Calculated properties

With PET-OMat-S (machine-learned potential), we obtain for cubic TiCrN$_{2}$ (space group Fd$\bar{3}$m) a volume of 9.1 Å³/atom.
With HSE06@PBE, we obtain for cubic Al$_{3}$GaN$_{4}$ (space group Pm$\bar{3}$m) (9 GPa) a calculated smallest direct gap of 3.564 eV. As measured, Al0.75Ga0.25N (alloy, wurtzite, P63mc) has a band gap of 5.25 eV (film, 300 K, deep-UV photoluminescence).
With PBEsol, we obtain for SiGe2N4 (space group P21/m) (+2% biaxial strain in the (010) plane) a lattice constant a of 8.036 Å, a lattice constant b of 2.998 Å, a lattice constant c of 8.069 Å, a density of 4.506 g/cm³, a mean distance to the nearest neighbour of 1.793 Å and a shortest distance from Ge to its first shell of neighbours of 1.836 Å.
With PBEsol, we obtain for trigonal GaB$_{2}$Al$_{3}$P$_{6}$ (space group P31m) a mean electron mass of 0.36 m_e.
With PBEsol, we obtain for monoclinic Ga$_{3}$AlPAs$_{3}$ (space group Cm) a volume of 22.1 Å³/atom.
Calculations on orthorhombic Zn$_{7}$S$_{6}$Se (space group Imm2) with r2SCAN yield a lattice constant a of 3.836 Å, a lattice constant b of 26.88 Å, a lattice constant c of 5.424 Å, a density of 4.329 g/cm³ and a mean distance to the nearest neighbour of 2.339 Å.
With PBE, we obtain for hexagonal PbSb (space group P$\bar{6}$m2) (cell parameters taken from PbBi) a density of states within about 0.2 eV of the Fermi level of 0.626 states/eV per atom and a mean Fermi velocity of 9.930 10⁵ m/s.
Calculations on orthorhombic Ba$_{2}$TiSnO$_{6}$ (space group Pmm2) (+1.5% isotropic strain within the (001) plane) with r2SCANh yield a calculated smallest direct gap of 3.401 eV.